Formula; Symmetry; System; Functional; Remark; Result; experimental value
Ba2SnO4; P21/m, no. 11; -; MACE-MPA-0 (machine-learned potential); -; highest zone-center phonon frequency of the computed cell 621.3 1/cm; -
tetragonal YC2; -; under uniaxial strain of +2% in the [110] direction; r²SCAN; -; average volume per atom 14.1 Å³ per atom; unstrained YC2 (I4/mmm): volume 13.95 Å³/atom (diffraction)
LaZn4; I4/mmm, no. 139; -; HSE12; -; calculated electronic band gap 0.00 eV; -
Mn3HgTe4; R3m, no. 160; -; MACE-MPA-0 (machine-learned potential); not the ground state; average volume per atom 34.0 Å³ per atom; -
Mg2Rh; I4/mcm, no. 140; -; GGA-PBEsol; -; formation energy per atom -0.33 eV per atom; -
Co2AlSi2; P-3m1, no. 164; +1.5% equibiaxial strain in (10-10); GGA-PBEsol; without LO-TO splitting; top zone-centre optical mode 415 1/cm; -
rock-salt AlN; -; -; PBEsol+D3; -; average volume per atom 8.2 Å³ per atom; AlN (P63mc): volume 10.43 Å³/atom (diffraction)
Hg3Mg3Se5Te; P3m1, no. 156; -; TASK; -; CBM effective mass 0.13 m_0; -
rock-salt PbSe; -; +2.25% shear deformation between [110] and [001]; r2SCAN+rVV10; -; calculated Eg^dir 0.551 eV; unstrained PbSe (rocksalt, Fm-3m): smallest direct gap 0.29 eV (300 K, direct)
PbSnO3; Pnma; -; GGA-PBEsol; -; frequency of the lowest Γ-point optical mode (negative values denote imaginary frequencies) 42.81 1/cm; -
Ga2AlN3; I-4m2, no. 119; under biaxial strain of -2.25% in the (110) plane, other dimensions fixed; GGA-PBEsol; -; "frequency of the lowest Γ-point optical mode (negative values denote imaginary frequencies) 173.1 1/cm; ε∞ (isotropic average) 5.263; static refractive index n(0) averaged over directions 2.294"; -
Ca3Ga6BiSb2; C2/m, no. 12; -; HSE; -; formation energy per atom -0.36 eV per atom; -